NbTaAs$_2$ (Pc, No. 7) by B3LYP => volume 17.9 Å³ per atom
hexagonal vanadium disilicide, biaxially strained by -1% in the (11-20) plane by LDA => volume 12.1 Å³ per atom; vs experiment: unstrained VSi2 (P6422): volume 12.82 Å³/atom (diffraction)
chalcopyrite zinc tin nitride, biaxially strained by -0.5% in the (001) plane by M06-SX => volume 13.3 Å³ per atom
Sn$_4$CuCo (P4/mmm, No. 123) by LDA => volume 19.6 Å³ per atom
AlB2-type VB2 (P6/mmm) by MACE-MPA-0 (machine-learned potential) => volume 7.8 Å³ per atom; vs experiment: volume 7.82 Å³/atom (diffraction)
W$_3$Mo (Immm, No. 71), biaxially strained by -2% in the (010) plane by HSEsol => volume 15.1 Å³ per atom
ZrIr5P (P4/mmm) by r2SCAN+SOC => volume 15.0 Å³ per atom
SnCrS$_2$ (R-3m, No. 166) by PBEsol (remark: not the ground state) => volume 20.2 Å³ per atom
GaHgI$_4$ (P-1, No. 2) by vdW-DF3-opt1 => volume 37.3 Å³ per atom
Ag2Cu3 (C2/m) by PBEsol => volume 13.7 Å³ per atom
Zn$_4$CdS$_2$Te$_3$ (Cm, No. 8) by PET-OMAD-S+D3(BJ) (machine-learned potential) => volume 24.4 Å³ per atom
FeCrTa2 (Fm-3m), +3% biaxial strain parallel to (001) by r2SCAN+rVV10 => volume 14.8 Å³ per atom
purple plague (AuAl2) (Fm-3m) by optB88-vdW => volume 18.5 Å³ per atom; vs experiment: volume 18.00 Å³/atom (diffraction)
Ta$_3$CN$_2$ (Amm2, No. 38) by PBEsol => volume 11.5 Å³ per atom
VNb$_3$Si$_2$C$_2$ (P3m1, No. 156) by SevenNet-0 (machine-learned potential) => volume 13.6 Å³ per atom
BiNaSTe (R3m, No. 160) by LDA => volume 26.8 Å³ per atom